Computed values

DFT-PBE predicts that tetragonal NbNi9Al2 (#123) has a volume of 11.6 Å³ per atom. SevenNet-l3i5 (machine-learned potential) gives hexagonal AgSn4 (#187) a volume of 26.0 Å³ per atom. rev-vdW-DF2 predicts that rhombohedral carbon (#166) (-2% isotropic strain within the (0001) plane) has a volume of 8.6 Å³ per atom. Experiment gives unstrained C (Fd-3m) a volume of 5.67 Å³/atom (303 K, diffraction). PET-OMat-S+D3(BJ) (machine-learned potential) gives monoclinic ordered Sn0.5Si2.5N4 (#6) a volume of 11.3 Å³ per atom. MACE-MPA-0 (machine-learned potential) predicts that Ti4Ir5Ni (P4/mmm) has a volume of 14.7 Å³ per atom. DFT-PBEsol predicts that hexagonal cobalt monoselenide (#194) has a volume of 14.0 Å³ per atom. Measurements on it find a volume of 15.12 Å³/atom (diffraction). DFT-PBE gives wurtzite InP (P63mc) a volume of 26.4 Å³ per atom. As measured, InP (F-43m) has a volume of 25.41 Å³/atom (diffraction). PET-OMAD-S+D3(BJ) (machine-learned potential) predicts that tetragonal Cs2PbSnCl6 (#83) (uniaxially strained by -1% along [110]) has a volume of 32.2 Å³ per atom. PET-OMat-S (machine-learned potential) predicts that Ru2Co (Fmmm) has a volume of 13.4 Å³ per atom. CHGNet 0.3.0 (machine-learned potential) predicts that rhombohedral nickel monotelluride (#160) has a volume of 19.6 Å³ per atom. Experiment gives NiTe (P63/mmc) a volume of 18.15 Å³/atom (diffraction). DFT (r2SCAN) predicts that tetragonal strontium titanium trioxide (#99) has a volume of 12.0 Å³ per atom. In the lab, SrTiO3 (Pm-3m) shows a volume of 11.85 Å³/atom (diffraction). DFT-PBEsol gives monoclinic Sc4N3F3 (#5) a volume of 12.7 Å³ per atom. GFN1-xTB (tight binding) gives rhombohedral ordered Ga0.5Al0.5P (#160) a volume of 21.9 Å³ per atom. rev-vdW-DF2 predicts that hexagonal ordered Mo0.5W0.5Se2 (#187) has a volume of 20.6 Å³ per atom. PET-OMAD-S (machine-learned potential) predicts that LuNbO4 (P-4m2) has a volume of 11.1 Å³ per atom. SevenNet-0 (machine-learned potential) gives Na2AgI3 (P-3m1) a volume of 32.7 Å³ per atom. DFT (LDA) predicts that trigonal In3P2As (#156) (-1% isotropic strain within the (0001) plane) has a volume of 25.2 Å³ per atom. SevenNet-0 (machine-learned potential) gives orthorhombic ordered Mg0.5Zn0.5Te0.25Se0.75 (#42) (-1.5% isotropic strain within the (001) plane) a volume of 26.4 Å³ per atom. DFT (LDA) gives ScGaO3 (P63/mmc) a volume of 10.6 Å³ per atom. DFT-PBE gives hexagonal CoTiSn (#194) a volume of 15.7 Å³ per atom. In the lab, CoTiSn (F-43m) shows a volume of 17.97 Å³/atom (diffraction). PBE+D3(BJ) gives hexagonal ordered AlSe0.5S0.5 (#187) (+2.4% isotropic strain within the (0001) plane) a volume of 23.7 Å³ per atom. PBE+U predicts that cubic lead(II) titanate (optimization started from an orthorhombic Pmmm cell) has a volume of 12.6 Å³ per atom. In experiments on PbTiO3 (P4mm), the volume is 12.62 Å³/atom (298 K, diffraction). PET-OMAD-S (machine-learned potential) gives tetragonal BaTiO3 (P4mm) (+1% uniaxial strain along [001]) a volume of 12.8 Å³ per atom. In experiments on unstrained BaTiO3 (P4mm), the volume is 12.81 Å³/atom (298 K, diffraction). PET-OMat-S+D3(BJ) (machine-learned potential) predicts that rhombohedral diantimony tritelluride (#166) has a volume of 31.9 Å³ per atom. When Sb2Te3 (R-3m) is measured, the volume is 31.24 Å³/atom (diffraction). DFT (r2SCAN) gives trigonal ordered Mg0.25Cd0.5Zn0.25O (#156) a volume of 14.0 Å³ per atom. r²SCAN+rVV10 predicts that tetragonal ZnGeSe2 (#99) has a volume of 23.7 Å³ per atom. PET-OMAD-S (machine-learned potential) gives monoclinic ordered PtNi3Ge0.5Si3.5 (#6) (at a pressure of 15 GPa) a volume of 11.9 Å³ per atom. DFT (LDA) predicts that rhombohedral ordered Sn0.3Ge0.6Si0.1 (#160) (+1% isotropic strain within the (0001) plane) has a volume of 26.2 Å³ per atom. LAK gives NiSi2 (Fm-3m) (-1.2% uniaxial strain along [001]) a volume of 13.2 Å³ per atom. As measured, unstrained NiSi2 (Fm-3m) has a volume of 13.17 Å³/atom (diffraction). DFT-PBE predicts that rhombohedral PtNi3Pb4 (#160) has a volume of 19.9 Å³ per atom. MACE-MPA-0 (machine-learned potential) gives rhombohedral Sc2TiBiO6 (#146) (+2.4% isotropic strain within the (11-20) plane) a volume of 13.1 Å³ per atom. DFT-PBE gives antiperovskite Ni3InN a volume of 11.7 Å³ per atom.